PET-OMAD-S (machine-learned potential) run on ordered In0.8Al0.2Sb0.6P0.4 [Cm], +1% biaxial strain in the (001) plane, other dimensions held (remark: without LO-TO splitting) finished: highest phonon wavenumber at q = 0 (without LO–TO splitting) = 389 cm^-1
DFT-PBEsol run on Ga2STe2 [Imm2], at 2 GPa (remark: without LO-TO splitting) finished: highest phonon wavenumber at q = 0 (without LO–TO splitting) = 366 cm^-1
CHGNet 0.3.0 (machine-learned potential) run on Ti4Ni4In2BiSb [I-4], -0.5% biaxial strain in the (001) plane (remark: without LO-TO splitting) finished: highest phonon wavenumber at q = 0 (without LO–TO splitting) = 228 cm^-1
DFT-PBEsol run on Ta5ZrCN2 [P3m1] (remark: without LO-TO splitting) finished: highest phonon wavenumber at q = 0 (without LO–TO splitting) = 659 cm^-1
PET-OMat-S (machine-learned potential) run on Zr2PdAl3 [R-3m], -1.5% uniaxial strain along [1-100] (remark: without LO-TO splitting) finished: highest phonon wavenumber at q = 0 (without LO–TO splitting) = 453 cm^-1
DFT-r2SCAN run on ordered AlP0.6As0.4 [Imm2] (remark: without LO-TO splitting) finished: highest phonon wavenumber at q = 0 (without LO–TO splitting) = 443 cm^-1
BEEF-vdW run on WGe2 [I4/mmm], +1.5% uniaxial strain along [100] (remark: without LO-TO splitting) finished: highest phonon wavenumber at q = 0 (without LO–TO splitting) = 260 cm^-1
DFT-PBEsol run on Cu3AsSe4 [P-43m] (remark: without LO-TO splitting) finished: highest phonon wavenumber at q = 0 (without LO–TO splitting) = 218 cm^-1
PET-OMAD-S (machine-learned potential) run on Ti4AgAl3 [Pmmm] (remark: without LO-TO splitting) finished: highest phonon wavenumber at q = 0 (without LO–TO splitting) = 319 cm^-1
rVV10 run on Zr3S2Se4 [P-3m1] (remark: without LO-TO splitting) finished: highest phonon wavenumber at q = 0 (without LO–TO splitting) = 308 cm^-1
DFT-r2SCAN run on KRb3Sr4Bi4 [I4mm], +3.6% biaxial strain in the (001) plane, other dimensions held (remark: without LO-TO splitting) finished: highest phonon wavenumber at q = 0 (without LO–TO splitting) = 136 cm^-1
DFT-r2SCAN run on MgCdZnSe3 [Cm] (remark: without LO-TO splitting) finished: highest phonon wavenumber at q = 0 (without LO–TO splitting) = 288 cm^-1
DFT-r2SCAN run on LaInF6 [Fm-3m], +2% biaxial strain in the (001) plane (remark: without LO-TO splitting) finished: highest phonon wavenumber at q = 0 (without LO–TO splitting) = 561 cm^-1
DFT-r2SCAN run on LaYBi2 [R-3m], -0.5% biaxial strain in the (10-10) plane (remark: without LO-TO splitting) finished: highest phonon wavenumber at q = 0 (without LO–TO splitting) = 160 cm^-1
MACE-MPA-0 (machine-learned potential) run on LaZrNi4Ga2 [P-6m2] (remark: without LO-TO splitting) finished: highest phonon wavenumber at q = 0 (without LO–TO splitting) = 226 cm^-1
DFT-PBEsol run on ScInN2 [Pmn21] (remark: without LO-TO splitting) finished: highest phonon wavenumber at q = 0 (without LO–TO splitting) = 619 cm^-1
DFT-PBEsol run on Ta4ZrNbW2Co4 [Amm2], +0.75% biaxial strain in the (001) plane (remark: without LO-TO splitting) finished: highest phonon wavenumber at q = 0 (without LO–TO splitting) = 327 cm^-1
DFT-PBEsol run on Na2LiRhCl6 [R3], +0.8% uniaxial strain along [0001] (remark: without LO-TO splitting) finished: highest phonon wavenumber at q = 0 (without LO–TO splitting) = 331 cm^-1
HSE06+D3(BJ) run on LiCuHfBr6 [R3], +2.25% shear strain between [1-100] and [0001] (remark: without LO-TO splitting) finished: highest phonon wavenumber at q = 0 (without LO–TO splitting) = 264 cm^-1
DFT-PBEsol run on Li3BN2 [P42/mnm], at 5 GPa (remark: without LO-TO splitting) finished: highest phonon wavenumber at q = 0 (without LO–TO splitting) = 1733 cm^-1
r2SCAN+rVV10 run on ordered MoSSe0.5Te0.5 [P3m1] (remark: without LO-TO splitting) finished: highest phonon wavenumber at q = 0 (without LO–TO splitting) = 383 cm^-1
DFT (LDA) run on Ni2AuGa [Fm-3m] (remark: without LO-TO splitting) finished: highest phonon wavenumber at q = 0 (without LO–TO splitting) = 223 cm^-1
PET-OMat-S (machine-learned potential) run on delta-Pd2Al3 [P-3m1], +2% biaxial strain in the (11-20) plane, other dimensions held (remark: without LO-TO splitting) finished: highest phonon wavenumber at q = 0 (without LO–TO splitting) = 293 cm^-1
DFT-PBEsol run on magnesium monosulfide [P42/mnm] (remark: without LO-TO splitting) finished: highest phonon wavenumber at q = 0 (without LO–TO splitting) = 365 cm^-1; vs measured: MgS (Fm-3m): highest zone-centre phonon 240 cm⁻¹ (infrared spectroscopy)